Calculated properties

| Formula | Symmetry | Case | Method | Remark | Result | observed |
|---|---|---|---|---|---|---|
| epsilon-indium monoselenide | P$\bar{6}$m2 | - | HSE12s | - | calculated smallest direct gap 1.266 eV | band gap 1.31 eV (4 K, near-band-edge photoluminescence peak) |
| Sr2Mn4SnSi3 | Amm2 | - | r2SCAN | doubtful: it includes the strain energy of another functional's geometry | formation energy -0.27 eV per atom | - |
| BaBi4O6Br2 | I4/mmm | - | r2SCAN+D3(BJ) | - | volume 19.6 Å³/atom | - |
| tetragonal K$_{2}$CdTiO$_{4}$ | I$\bar{4}$ | [001]–[110] shear strain: +1.12% | PBEsol | doubtful | hole effective mass (harmonic mean over directions) 5.748 m_e | - |
| Tl3MnCl5 | I4/mcm | - | PBEsol+SOC | - | maximum spin magnetic moment on a single atom 4.311 Bohr magnetons; magnitude of the largest atomic orbital magnetic moment 0.004 Bohr magnetons | - |
| tetragonal Co$_{2}$NiIn$_{3}$ | I4/mmm | 67% unlike-species pairs, I4/mmm ordering | MACE-MPA-0 (machine-learned potential) | - | Hill-averaged shear modulus G$_{H}$ 50.46 GPa; Young's modulus (Voigt–Reuss–Hill average) 133.3 GPa; Γ-point frequency of the computational cell's topmost phonon branch 198.9 cm⁻¹; ΔE vs. P4/mmm order 5.208 meV per atom; Poisson's ratio from the Hill-averaged bulk and shear moduli 0.321; v$_{L}$ (polycrystal) 4.516 km/s | - |
| orthorhombic CS$_{2}$ (carbon disulfide) | Cmce | - | LDA | - | volume 21.8 Å³/atom | - |
| Nb2C3 | Cmcm | on the lattice of Nb2B3 | r2SCAN | - | D(E) averaged from about 0.2 eV below to about 0.2 eV above E$_{F}$ 0.413 states/eV per atom | - |
| tetragonal SrEuAu$_{4}$Sn$_{4}$ | P4mm | - | PET-OMat-S (machine-learned potential) | - | volume 25.8 Å³/atom | - |
| B2Al6N4Sb3As | Cm | - | PBEsol | - | mass per unit volume 4.120 g cm⁻³; average nearest-neighbor distance 1.998 Å; cell length a 12.28 Å; lattice parameter b 8.271 Å; c-axis lattice parameter 6.259 Å; cell angle beta (conventional cell) 120.4 degrees | - |
| triclinic C$_{6}$H$_{16}$Ga$_{2}$Cl$_{4}$N$_{2}$ | P$\bar{1}$ | - | rVV10 | - | volume 11.2 Å³/atom | - |
| rhombohedral AlGa$_{4}$NP$_{4}$ | R3m | - | r2SCAN | - | hole effective mass (harmonic mean over directions) 0.269 m_e | - |
| A15 trimolybdenum silicide | Pm$\bar{3}$n | +3% biaxial strain in (001), no Poisson relaxation | r2SCAN | - | average nearest-neighbor distance 2.554 Å; shortest Si–neighbor distance in the first coordination shell 2.748 Å; largest Si–ligand distance in the first coordination shell 2.817 Å | - |
| hexagonal CaLaYCu$_{6}$ | P6/mmm | - | PBEsol | - | bulk elastic modulus 73 GPa | - |
| orthorhombic AgFeSnSe$_{4}$ | Imma | - | PBEsol | - | volume 22.0 Å³/atom | - |
| LaCoGeN | P4/nmm | - | r2SCAN | - | volume 15.8 Å³/atom | - |
| tetragonal Ba$_{4}$Zn$_{6}$TlGaSn$_{8}$ | I$\bar{4}$2m | - | PBEsol | - | D(E) averaged from about 0.4 eV below to about 0.4 eV above E$_{F}$ 0.279 states/eV per atom | - |
| orthorhombic HfV$_{2}$Ta$_{6}$C$_{6}$ | Immm | -3.6% isotropic strain within the (010) plane | SG4 | doubtful: the average over energy may be far from the value at the Fermi level itself, and can even change the other way | D(E) averaged from about 0.4 eV below to about 0.4 eV above E$_{F}$ 0.440 states/eV per atom | - |
| tetragonal LiSc$_{2}$CSn | P4/mmm | - | r2SCAN | - | mass per unit volume 4.317 g cm⁻³; average nearest-neighbor distance 2.385 Å; cell length a 4.514 Å; c-axis lattice parameter 4.295 Å; mean distance between the lithium site and the 2 closest atoms 2.148 Å | - |
| monoclinic PbHgSSe | P2/m | - | r2SCAN | - | D(E) averaged from about 0.2 eV below to about 0.2 eV above E$_{F}$ 0.218 states/eV per atom | - |
| tetragonal InGeTe$_{2}$ | P4/mmm | - | SevenNet-0 (machine-learned potential) | - | formation energy -0.21 eV per atom | - |
| tetragonal Pr$_{2}$ZrO$_{2}$ | I4/mmm | - | PBEsol | - | spin polarization near E$_{F}$ 70.16 %; maximum spin magnetic moment on a single atom 1.963 Bohr magnetons; Hill-averaged shear modulus G$_{H}$ 24.44 GPa; Young's modulus (Voigt–Reuss–Hill average) 62.59 GPa; elastic stiffness constant C$_{11}$ 107.5 GPa; elastic stiffness constant C$_{12}$ 32.33 GPa | - |
| monoclinic Cr$_{2}$Cu$_{2}$SbS$_{6}$ | C2/m | ferromagnetic alignment | LDA | - | maximum spin magnetic moment on a single atom 2.570 Bohr magnetons | - |
| rhombohedral CdMn$_{3}$Se$_{2}$Te$_{2}$ | R3m | under 2 GPa | LDA | not the ground state | D(E) averaged from about 0.2 eV below to about 0.2 eV above E$_{F}$ 0.397 states/eV per atom; spin polarization near E$_{F}$ -63.70 %; maximum spin magnetic moment on a single atom 4.708 Bohr magnetons | - |
| orthorhombic Pt$_{2}$Pd$_{3}$Ni$_{3}$ | Pmmm | constrained to the Fe$_{2}$Pd$_{3}$Ni$_{3}$ lattice | vdW-DF-cx | - | total magnetic moment per atom 0.39 Bohr magnetons per atom | - |
| AuNCO | R-3 | on the lattice of AgNCO | r2SCAN+D3(BJ) | - | average nearest-neighbor distance 1.411 Å; mean distance between the gold site and the 2 closest atoms 2.062 Å | - |
| cubic LiBaCoH$_{6}$ | F$\bar{4}$3m | - | HSE06 | - | calculated smallest direct gap 4.390 eV | - |
| trigonal MoRuIrO$_{6}$ | P3m1 | -3.6% biaxial strain in (0001), no Poisson relaxation | MS1 | - | total magnetic moment per atom 0.20 Bohr magnetons per atom | - |
| Pb3MgS4 | Cmmm | - | HSE06 | - | calculated band gap 0.77 eV | - |
| Lu2GeSe | R-3m | - | PBEsol | - | D(E) averaged from about 0.2 eV below to about 0.2 eV above E$_{F}$ 0.220 states/eV per atom; average Fermi velocity 5.434 10⁵ m/s; Hill-averaged shear modulus G$_{H}$ 47.07 GPa; Young's modulus (Voigt–Reuss–Hill average) 116.6 GPa; elastic stiffness constant C$_{11}$ 128.3 GPa; elastic stiffness constant C$_{12}$ 42.11 GPa | - |
| orthorhombic TlVF$_{8}$ | Amm2 | - | LDA | - | formation energy -2.50 eV per atom | - |
| Cd2OTe | I-42d | -0.75% biaxial strain in the (100) plane | r2SCAN | - | E(ε) − E(0) 0.382 meV per atom; direction-averaged in-plane stress σ$_{ip}$ (positive for tension) -0.322 GPa | - |